[PBEsol+D3(BJ)] Mg3O8Si2Zn (P-3m1, trigonal) (remark: doubtful): harmonic average of the effective mass of holes over crystal directions = 1.898 m₀
[MACE-MPA-0 (machine-learned potential)] Mo2S3Se (Pmn21, orthorhombic), neutral vacant Mo site (next to 3 S and 3 Se), 24-atom cell, chemical potentials of the pure elements (remark: doubtful: it includes the strain energy of another functional's geometry): E_f = 4.7 eV
[PET-OMat-S (machine-learned potential)] CdMg3O4 (Pm-3m, cubic): V/N = 11 Å³/atom
[DFT-PBEsol] ScInN2 (Pmmn), (010) surface, 4.6 Å film: theoretical energy band gap = 1.3 eV
[PBE+D3(BJ)] S2Se2TaTi (C2/m, monoclinic): unit-cell edge length a = 13.10 Å, unit-cell edge length b = 3.401 Å, unit cell dimension c = 5.898 Å, mass per unit volume = 6.346 g/cm³, average distance from each atom to its closest neighbor = 2.477 Å, conventional unit cell angle β = 116.1 degrees
[DFT-PBE] Hf3As2 (C2/m): theoretical energy band gap = 0.0 eV
[DFT-PBEsol] CoCuGe2 (Pmn21, orthorhombic), (100)-oriented surface, slab thickness = 7.0 Å: E_surf = 1.6 J/m²
[CHGNet 0.3.0 (machine-learned potential)] α-cristobalite SiO2 (P41212): V/N = 16 Å³/atom [measured: volume 14.35 Å³/atom (diffraction)]